Mg3 S4 Zn1 in Pm-3m, cubic by a hybrid's calculation of manganese's light (HSE06 ΔSCF on r²SCAN+U's structure, scaled to measurement) -> photon energy of Mn(II) emission 1.473 eV
Ba2 Mg1 O6 Te1 in Fm-3m, cubic by a hybrid's calculation of manganese's light (HSE06 ΔSCF on r²SCAN+U's structure, scaled to measurement) -> photon energy of Mn(II) emission 2.245 eV
Bi2 Ca2 O5 in P-1, triclinic by a hybrid's calculation of manganese's light (HSE06 ΔSCF on r²SCAN+U's structure, scaled to measurement) -> photon energy of Mn(II) emission 1.729 eV
F7 K3 Mg2 in I4/mmm, tetragonal by a hybrid's calculation of manganese's light (HSE06 ΔSCF on r²SCAN+U's structure, scaled to measurement) -> photon energy of Mn(II) emission 2.076 eV